## CoCr₂O₄ spinel
HSE results
calculated Eg (direct): 3.92 eV
observed: band gap = 2.5 eV (single crystal, 10 K, optical conductivity onset from reflectivity)

## Li₂In₂SiS₆ (Cc)
HSE results
calculated Eg (direct): 3.32 eV
observed: band gap = 3.61 eV

## TlBiS₂ (R3̄m)
r²SCAN results
cohesive energy E_coh: 3.05 eV atom⁻¹

## Y₅Pb₃ (P6₃/mcm)
BLYP results
volume per atom: 30.9 A^3/atom

## BiO(IO₃) (Pca2₁)
rVV10 results
ΔEf: -0.92 eV atom⁻¹

## ZnO
PET-OMat, harmonic, on a structure that the potential relaxed and DFT didn't results
remark: without LO-TO splitting
highest-frequency Γ mode without LO–TO splitting: 511 cm-1
observed: highest zone-centre phonon = 551.7 cm⁻¹ (single crystal, 10 K, inelastic neutron scattering)

## ReB4 (P63/mmc)
BLYP results
isotropic shear modulus: 195 GPa
aggregate Young's modulus: 476 GPa
ν_iso: 0.220
elastic stiffness coefficient c11: 521 GPa
elastic stiffness coefficient c12: 101 GPa
elastic stiffness coefficient c13: 115 GPa

## LaV₂Al₂₀ (Fd3̄m)
HSEsol results
cell parameter a: 14.437 Å
observed: a = 14.622 Å (diffraction)